Simulation summary

Compound & Symmetry & Case & Functional & Remark & Result & measured \\
\hline
KHBr$_{2}$ & I4/mcm, No. 140 & - & LDA & - & calculated electronic band gap 4.1 eV & - \\
FeGa$_{3}$ & P4$_{2}$/mnm, No. 136 & Pt-on-Ga substitution (3-fold site), with 8.33% platinum & r2SCAN & - & cell length a 6.104 Å; lattice parameter c 6.803 Å; average bond length at the dopant site (3 nearest neighbors) 2.598 Å; relative change in mean atomic volume 1.781 % & - \\
Cs$_{2}$Cu$_{3}$HfF$_{12}$ & R$\bar{3}$m, No. 166 & neutral F self-interstitial, 36-atom supercell & HSE06 & not the ground state & calculated occupied-unoccupied gap 0.073 eV; net magnetic moment of the simulation cell (spin only) 7 μ_B; maximum atom-resolved spin moment 1.121 μ_B & - \\
Sr2PdO3 & Immm & - & r2SCAN & - & calculated electronic band gap 0.5 eV & - \\
NaPoSe2 & I41/amd & (101) surface, 10.7 Å film & PET-MAD-S 1.6 (machine-learned potential) & - & surface energy per unit area 0.3 J m⁻² & - \\
LaPtPdIn & R3m & (11-20) surface, 6.9 Å film & HSE12s+SOC & - & calculated electronic band gap 0.0 eV & - \\
double perovskite Sc$_{2}$MnNiO$_{6}$ & - & - & r2SCAN & not the ground state & cell length a 4.986 Å; length of lattice vector b 5.342 Å; lattice parameter c 8.811 Å & a = 4.999 Å (295 K, synchrotron powder XRD, on the paper's own axes) \\
Ca$_{4}$Cu$_{3}$Al & Pmm2, No. 25 & neutral Ca vacancy (next to 7 Cu), 32-atom supercell & r²SCAN+D3(BJ)-ATM & - & average DOS within approximately ±0.4 eV of the Fermi level 0.604 states/eV per atom & - \\
(10$\bar{1}$1) Ir$_{4}$Ni surface & R$\bar{3}$m, No. 166 & 9.3-Å-thick slab & vdW-DF & doubtful: it includes the strain energy of another functional's geometry & surface energy per unit area 2.8 J m⁻² & - \\
Mo2S2SeTe & Pm & sheet, 1 layer & LDA & doubtful: it includes the strain energy of another functional's geometry & enthalpy of formation -0.7 eV atom⁻¹ & - \\
RhMn$_{3}$Te$_{8}$ & - & nanosheet & HISS & doubtful: this k-mesh is coarse for a metal & WF 5.0 eV & - \\
(100) PuAl$_{4}$ surface & Imma, No. 74 & 4.4-Å-thick slab & r2SCAN & not the ground state & magnetic moment per atom 1.2 μ_B/atom & - \\
Hf5S8Se2 & P3m1 & Cl substituting for Se (site 1 of 2), 1 in 6 & r²SCAN+D3(BJ) & doubtful: the moment doesn't fit the electron count, so bands are partly filled on this k-mesh & calculated max. energy gap near E$_{F}$ 0.527 eV; calculated occupied-unoccupied gap 0.000 eV & undoped HfS1.6Se0.4 (alloy, P-3m1): band gap = 1.73 eV (300 K, optical absorption edge) \\
(101) Ba$_{2}$CaCu$_{2}$ZnO$_{6}$ surface & P4/mmm, No. 123 & 11.0-Å-thick slab & EV93 & doubtful & WF 2.8 eV & - \\
orthorhombic MgScGaSe4 & P222 & - & HSE06 & - & calculated electronic band gap 2.1 eV & - \\
(110) AuO surface & I4$_{1}$/a, No. 88 & 7.2-Å-thick slab & HSE06 & - & calculated smallest valence-to-conduction band gap at the same k-point 0.353 eV & - \\
Hf$_{2}$Fe$_{2}$Ir$_{4}$CoNi$_{3}$Ga$_{4}$ & Fmm2, No. 42 & - & PBEsol & - & cell volume per atom 13 Å^3/atom & - \\
HgB$_{2}$SnO$_{6}$ & R$\bar{3}$, No. 148 & - & SevenNet-l3i5 (machine-learned potential) & - & C$_{44}$ 14.12 GPa; ν$_{H}$ 0.388; polycrystalline P-wave velocity 5.040 km/s; transverse sound velocity v$_{t}$ of the polycrystalline aggregate 2.155 km/s; θ$_{D}$ from elastic constants 320.6 K & - \\
Ge$_{2}$Sb$_{4}$S$_{3}$Te$_{5}$ & Cm, No. 8 & Cu-on-Ge substitution (site 2 of 2), substituted fraction x = 1/6 & r2SCAN & doubtful: it includes the strain energy of another functional's geometry & ΔE$_{sub}$ 0.5 eV & - \\
PbSnSe$_{2}$ & R$\bar{3}$m, No. 166 & - & r2SCAN & - & enthalpy of formation -0.5 eV atom⁻¹ & - \\
cuprite Cu$_{2}$O & - & Ga-on-Cu substitution, substituted fraction x = 1/16 & PBEsol & - & ΔE$_{sub}$ -0.1 eV & - \\
(100) HfGeSe surface & P4/nmm, No. 129 & 3.7-Å-thick slab & r²SCAN+D3(BJ)-ATM & doubtful: it includes the strain energy of another functional's geometry & surface energy per unit area 1.0 J m⁻² & - \\
Heusler ScPd2In & Fm-3m & Pt substituting for Pd, 1 in 16 & r2SCAN & - & ΔE$_{sub}$ -0.4 eV & - \\
Sc$_{5}$AuAl$_{4}$ & P4/mmm, No. 123 & - & PET-OMAD-S (machine-learned potential) & without LO-TO splitting & top zone-centre optical mode 288 cm-1 & - \\
wurtzite InN & P63mc & Mo substituting for In, 1 in 18 & PBEsol & doubtful: the moment doesn't fit the electron count, so bands are partly filled on this k-mesh & net magnetic moment of the simulation cell (spin only) 1.445 μ_B; maximum atom-resolved spin moment 0.899 μ_B & - \\
Sc2Ag3 & I4/mmm & (110) surface, 4.9 Å film & PET-OMat-S (machine-learned potential) & - & surface energy per unit area 1.0 J m⁻² & - \\
(001) La$_{2}$HfZrPt$_{2}$ surface & Ibam, No. 72 & 4.7-Å-thick slab & optB88-vdW & - & average DOS within approximately ±0.2 eV of the Fermi level 1.197 states/eV per atom & - \\
Pt$_{2}$Te$_{3}$ & C2/m, No. 12 & Li-on-Pt substitution (next to 3 Pt and 3 Te), substituted fraction x = 1/12 & r²SCAN+rVV10 & - & average DOS within approximately ±0.4 eV of the Fermi level 0.342 states/eV per atom & - \\
AgMnTiS$_{4}$ & Imma, No. 74 & In-on-Ti substitution, substituted fraction x = 1/4 & PBEsol+DMFT & - & maximum PM-phase persistent d-shell moment 3.190 μ_B; max. d-shell μ$_{inst}$ 3.427 μ_B & - \\
ZrV$_{2}$Te$_{6}$ & - & P-on-Te substitution (next to 2 V and 1 Zr) in a sheet, substituted fraction x = 1/18 & r2SCAN & - & WF 5.3 eV & - \\
Zr$_{2}$Cu$_{2}$GeSiSb$_{2}$ & P$\bar{4}$m2, No. 115 & neutral Si vacancy, relative to the pure elements, supercell of 32 atoms & r2SCAN & - & formation energy 1.5 eV & - \\
ceria (CeO$_{2}$) & - & - & WC & - & calculated max. energy gap near E$_{F}$ 2.004 eV; calculated occupied-unoccupied gap 2.004 eV & band gap = 3.19 eV \\